{"formula": "Zn2SnSiAs3P", "sg": "P1, #1", "xc": "PBEsol", "atomic volume [Å³/atom]": 22.4}
{"formula": "NaAgZnSnS4", "sg": "I-4, #82", "xc": "WC", "calculated smallest valence-to-conduction band gap at the same k-point [eV]": 0.863}
{"formula": "Pb4Hg2Se5Te", "sg": "P-3m1, #164", "xc": "BEEF-vdW", "DOS within ~0.4 eV of EF [states/eV per atom]": 0.260}
{"formula": "spinel trigermanium tetranitride", "case": "under uniaxial strain of +1.5% in the [111] direction", "experiment": "unstrained Ge3N4 (Fd-3m): highest zone-centre phonon = 856 cm⁻¹ (powder, Raman spectroscopy)", "xc": "PBEsol", "remark": "without LO-TO splitting", "highest optical phonon frequency at Γ [cm^-1]": 812}
{"formula": "Ga4AlP2Sb3", "sg": "Cm, #8", "xc": "PET-MAD-S 1.6 (machine-learned potential)", "bulk modulus K [GPa]": 59}
{"formula": "W2TiSiC4", "sg": "P3m1, #156", "xc": "BEEF-vdW", "DOS within ~0.2 eV of EF [states/eV per atom]": 0.489}
{"formula": "3R-molybdenum(IV) selenide", "sg": "R3m, #160", "case": "under uniaxial strain of -2.4% in the [0001] direction", "xc": "GFN1-xTB (tight binding)", "remark": "doubtful: it relaxed to a cell whose proportions differ from the given one's by over 8%", "strain-induced change in total energy [meV/atom]": 2.647, "longitudinal stress in uniaxial tension (+) or compression (−) [GPa]": -1.872}
{"formula": "aluminum orthoniobate", "sg": "P2/c, #13", "xc": "r²SCAN", "Hill-averaged shear modulus GH [GPa]": 96.30, "VRH Young's modulus [GPa]": 252.2, "Poisson's ratio (Hill)": 0.309, "polycrystalline P-wave velocity [km s⁻¹]": 8.290, "vt (polycrystal) [km s⁻¹]": 4.355}
{"formula": "Nb3Cu", "sg": "Pm-3n, #223", "xc": "HSE06", "remark": "doubtful: it includes the strain energy of another functional's geometry", "enthalpy of formation [eV per atom]": 0.11}
{"formula": "Hf2V3Cu", "sg": "R-3m", "xc": "MACE-MPA-0 (machine-learned potential)", "c44 [GPa]": 43.20, "Poisson's ratio (Hill)": 0.360, "polycrystalline P-wave velocity [km s⁻¹]": 4.176, "vt (polycrystal) [km s⁻¹]": 1.952, "θD from the mean sound velocity [K]": 259.6}
{"formula": "tricobalt nitride", "sg": "P6322, #182", "case": "(11-20) plane strained biaxially by -2.25%", "xc": "PBEsol", "DOS within ~0.2 eV of EF [states/eV per atom]": 1.200, "spin polarization around the Fermi energy [%]": -39.25, "largest atomic spin magnetic moment [Bohr magnetons]": 0.805, "strain-induced change in total energy [meV/atom]": 11.70, "mean in-plane stress (negative in compression) [GPa]": -9.256}
{"formula": "BaAg2InSn", "sg": "Imm2, #44", "xc": "r²SCAN", "calculated bandgap [eV]": 0.00}
{"formula": "RbKCd2As2", "sg": "P-3m1", "case": "on the lattice of RbKCd2P2", "xc": "HSE06", "calculated smallest valence-to-conduction band gap at the same k-point [eV]": 0.749}
{"formula": "Ta2VPt", "sg": "P4/mmm, #123", "xc": "MACE-MPA-0 (machine-learned potential)", "c44 [GPa]": 65.47, "Poisson's ratio (Hill)": 0.369, "polycrystalline P-wave velocity [km s⁻¹]": 4.317, "vt (polycrystal) [km s⁻¹]": 1.968, "θD from the mean sound velocity [K]": 260.5}
{"formula": "In5Sb3Te3", "sg": "Pmm2, #25", "xc": "HSE06", "calculated bandgap [eV]": 0.63}
{"formula": "ZrRhAs", "sg": "F-43m, #216", "xc": "SCAN", "atomic volume [Å³/atom]": 18.4}